First-principles data

Task: estimate the GGA-PBEsol result for GePbZr4 (space group Imma).
Answer: atomic volume 21.3 A^3/atom

Task: estimate the PET-OMAD-S (machine-learned potential) result for AsB3PSb (space group Cm).
Answer: Hill-averaged shear modulus GH 98.12 GPa, aggregate Young's modulus Y (VRH) 236.8 GPa, Poisson's ratio (Voigt–Reuss–Hill average) 0.207, calculated Vickers hardness (empirical relation) 14.82 GPa, longitudinal sound velocity vl (polycrystalline) 7.210 km/s and polycrystalline transverse sound velocity 4.384 km/s

Q: What does vdW-DF2 give for CdPbSe2 (space group R3m)?
A: The CBM effective mass is 0.20 m_e.

Task: estimate the r2SCAN+D3(BJ)-ATM result for HfSiO4 (space group P4/nbm).
Answer: calculated direct gap Eg,dir 4.533 eV

Q: What does BEEF-vdW give for chalcopyrite silver gallium sulfide (remark: without LO-TO splitting)?
A: The highest optical phonon frequency at Γ is 336 1/cm.
When it is measured, the highest zone-centre phonon is 368 cm⁻¹ (a transverse E mode).

Task: estimate the GGA-PBEsol result for antiperovskite Ca3SnO (space group Pm-3m) (-3% uniaxial strain along [111]).
Answer: atomic volume 21.4 A^3/atom
In experiments on unstrained Ca3SnO (Pm-3m), the volume is 22.59 Å³/atom (diffraction).

Task: estimate the DFT-LDA result for Li3N (space group Pm-3m) (+3% uniaxial strain along [001], other dimensions held).
Answer: ΔE vs. the undeformed cell 4.493 meV/atom and uniaxial normal stress (compression negative) 3.213 GPa

Q: What does r²SCAN give for MoIr (space group Amm2)?
A: The average DOS within approximately ±0.2 eV of the Fermi level is 0.702 states/eV per atom.

Q: What does GAM give for CN2Nb2Zr (space group I4/mmm)?
A: The atomic volume is 11.5 A^3/atom.

Task: estimate the rVV10 result for Ca2I2Te (space group R-3m).
Answer: CBM effective mass 0.65 m_e

Task: estimate the r2SCAN+rVV10 result for SSe5Sn2Ti (space group P3m1) (remark: doubtful: the gap is so narrow that the bands may be inverted).
Answer: orientationally averaged effective hole mass (harmonic average) 0.174 m_e

Task: estimate the r²SCAN result for Bi2InO4Sc3 (space group Amm2).
Answer: average DOS within approximately ±0.4 eV of the Fermi level 0.135 states/eV per atom and highest Γ-point phonon frequency of the simulation cell 674.7 1/cm

Task: estimate the AM05 result for Ga5P3As2 (space group C2).
Answer: ΔHf -0.38 eV atom⁻¹

Q: What does r2SCAN+D3(BJ) give for GaPSe4 (space group P-42c)?
A: The orientationally averaged effective hole mass (harmonic average) is 0.971 m_e.

Task: estimate the GGA-PBEsol result for AsBr3Ca3 (space group Pm-3m).
Answer: atomic volume 28.8 A^3/atom

Q: What does DD-RSH-CAM give for BaO6TiW (space group P312)?
A: The calculated Eg is 5.99 eV.